Computed values

Task: estimate the HSE03 result for BaClH (P63/mmc, hexagonal).
Answer: calculated minimum direct energy gap 4.376 eV

Q: What does revPBE give for NiSi2 (Fm-3m, cubic)?
A: The density of states within about 0.2 eV of the Fermi energy is 0.307 states/eV per atom and the mean magnitude of the group velocity on the Fermi surface is 6.842 10⁵ m/s.

Task: estimate the GFN1-xTB (tight binding) result for Al2As3In (Imm2, orthorhombic).
Answer: average volume per atom 22.8 Å³ per atom

Task: estimate the DFT-PBEsol result for Ga2AlNP2 (Imm2).
Answer: average volume per atom 16.6 Å³ per atom

Q: What does DFT-PBE give for LaMg2N4Ta (I-4m2, tetragonal) (remark: doubtful: it includes the strain energy of another functional's geometry)?
A: The ΔH_f is -1.15 eV atom⁻¹.

Q: What does SCAN give for GeSi (Imm2, orthorhombic)?
A: The calculated minimum direct energy gap is 0.637 eV.

Task: estimate the MACE-MPA-0 (machine-learned potential) result for NbO4Sc (P21/c, monoclinic) (remark: without LO-TO splitting).
Answer: highest Γ-point phonon frequency 750 cm^-1

Q: What does r2SCANh+D4 give for A-La2O3?
A: The calculated bandgap energy is 5.10 eV.
In the lab, it shows a band gap of 5.5 eV.

Task: estimate the DFT-PBEsol result for Ba2H3NO6 (P-62m, hexagonal) (-1% uniaxial strain along [0001]).
Answer: ⟨ε_⊥⟩ 0.249 %

Q: What does PET-MAD-S 1.6 (machine-learned potential) give for MoNbRu4Ti2 (Pmmm, orthorhombic)?
A: The modulus of rigidity (Hill average) is 65.58 GPa and the E_VRH is 175.7 GPa.

Task: estimate the DFT-PBE result for Au5Cs2Ni2Rb (Amm2, orthorhombic).
Answer: net magnetization 0.05 μ_B/atom

Q: What does PET-OMat-S (machine-learned potential) give for Zr (Fm-3m)?
A: The modulus of rigidity (Hill average) is 27.15 GPa, the E_VRH is 73.46 GPa, the elastic constant C11 is 105.7 GPa, the elastic constant C12 is 71.87 GPa, the elastic constant C44 is 37.25 GPa and the ν (Hill average) is 0.353.
In the lab, Zr (P63/mmc) shows a Young's modulus of 92 GPa and a Poisson's ratio of 0.323 (298 K, ultrasonic sound velocities). In the lab, Zr (hcp, P63/mmc) shows a shear modulus of 35 GPa.

Task: estimate the rVV10 result for Pt3S4Se2 (P-3m1, trigonal) (+3% biaxial strain in the (0001) plane).
Answer: unit-cell parameter a 3.796 Å, lattice parameter c 14.59 Å, D_calc 7.947 g/cm³, mean NN distance 2.501 Å, minimum first-shell coordination distance d_min of S 2.479 Å and distance from S to its farthest first-shell neighbor 2.492 Å

Q: What does PBE+D3(BJ) give for AlInP2 (P-6m2, hexagonal)?
A: The mean magnitude of the group velocity on the Fermi surface is 3.610 10⁵ m/s.

Task: estimate the RPBE result for CsGaO6Re2 (P4/mmm, tetragonal).
Answer: net magnetization 0.03 μ_B/atom

Q: What does DFT-r2SCAN give for Pt (Im-3m, cubic) (remark: doubtful)?
A: The density of states within about 0.2 eV of the Fermi energy is 0.913 states/eV per atom and the energy relative to hcp is 48.79 meV per atom.

Q: What does DFT-HSE06 give for SnSi (Pmma) (remark: doubtful: the step to a band edge, which was taken from another method's bands, may not hold here)?
A: The calculated bandgap energy is 0.00 eV.

Q: What does PBE+D3(BJ) give for B3GaN2P2 (Cm, monoclinic) (-2% biaxial strain in the (001) plane)?
A: The unit-cell parameter a is 11.80 Å, the cell parameter along the b axis is 2.828 Å, the lattice parameter c is 10.22 Å, the D_calc is 3.747 g/cm³, the mean NN distance is 1.665 Å and the minimum first-shell coordination distance d_min of B is 1.414 Å.

Task: estimate the DFT (LDA) result for Fe2CoNi (P4/mmm) (+1% uniaxial strain along [001], other dimensions held).
Answer: mean NN distance 2.405 Å, minimum first-shell coordination distance d_min of Fe 2.403 Å and distance from Fe to its farthest first-shell neighbor 2.849 Å

Q: What does PET-MAD-S 1.6 (machine-learned potential) give for CdGa2GeO8Zn2 (Cm, monoclinic) (-1.5% uniaxial strain along [010], other dimensions held)?
A: The elastic strain energy is 2.078 meV per atom and the uniaxial stress (tension positive) is -4.008 GPa.

Task: estimate the DFT-r2SCAN result for Fe3Co2Ni (P4/mmm) (remark: doubtful: it includes the strain energy of another functional's geometry).
Answer: ΔH_f -0.13 eV atom⁻¹

Q: What does DFT-r2SCAN give for CdInO4Sc (Imma, orthorhombic)?
A: The calculated minimum direct energy gap is 2.436 eV.

Task: estimate the DFT (LDA) result for InGa2Sb3 (P3m1) (remark: doubtful).
Answer: elastic constant C44 25.25 GPa, ν (Hill average) 0.278, calculated Vickers hardness (empirical relation) 4.059 GPa, longitudinal acoustic velocity (polycrystalline average) 3.898 km s⁻¹, v_t (polycrystal) 2.161 km s⁻¹ and Θ_D (elastic) 231.2 K

Task: estimate the r2SCAN+rVV10 result for NbCo2Pt (P4/mmm).
Answer: net magnetization 0.23 μ_B/atom

Q: What does HSE06@PBE give for rock-salt NaBr (Fm-3m)?
A: The calculated bandgap energy is 5.30 eV.
Experimentally, it has a band gap of 7.5 eV (NaCl structure, approximate value).

Q: What does r2SCAN+D3(BJ) give for ZrNBr (Pmmn) (+1.6% biaxial strain in the (001) plane)?
A: The unit-cell parameter a is 3.668 Å, the cell parameter along the b axis is 4.170 Å, the lattice parameter c is 8.579 Å, the D_calc is 4.685 g/cm³, the mean NN distance is 2.361 Å and the minimum first-shell coordination distance d_min of Zr is 2.158 Å.
In experiments on ZrNBr (Pmmn), a = 3.581, b = 4.116, c = 8.701 Å (diffraction, on the paper's own axes).

Q: What does DFT-PBE give for MoS2Se6W3 (P3m1, trigonal)?
A: The calculated minimum direct energy gap is 1.339 eV.

Q: What does RPBE give for Heusler Co2FeGe?
A: The average volume per atom is 12.2 Å³ per atom.

Task: estimate the DFT-PBEsol result for AsCuFeSb (P3m1, trigonal).
Answer: D_calc 8.173 g/cm³, mean NN distance 2.433 Å, unit-cell parameter a 3.799 Å, lattice parameter c 5.138 Å and Fe-site bond length averaged over the 8 nearest neighbours 2.491 Å

Q: What does DFT-r2SCAN give for S3Se5Sn4 (Cm, monoclinic) (-1% biaxial strain in the (010) plane)?
A: The average volume per atom is 25.5 Å³ per atom.

Q: What does SCAN give for Co3S4 (Fd-3m, cubic)?
A: The density of states within about 0.4 eV of the Fermi energy is 0.680 states/eV per atom.

Q: What does DFT-PBE give for ferroelectric orthorhombic O2Zr (+0.75% uniaxial strain along [001])?
A: The unit-cell parameter a is 5.317 Å, the cell parameter along the b axis is 5.088 Å, the lattice parameter c is 5.167 Å, the D_calc is 5.855 g/cm³, the mean NN distance is 2.076 Å and the minimum first-shell coordination distance d_min of Zr is 2.045 Å.
Measurements on O2Zr (Pca21) find a = 5.26, b = 5.068, c = 5.077 Å (diffraction, on the paper's own axes). Measurements on unstrained O2Zr (phase not stated) find a density of 5.89 g/cm³.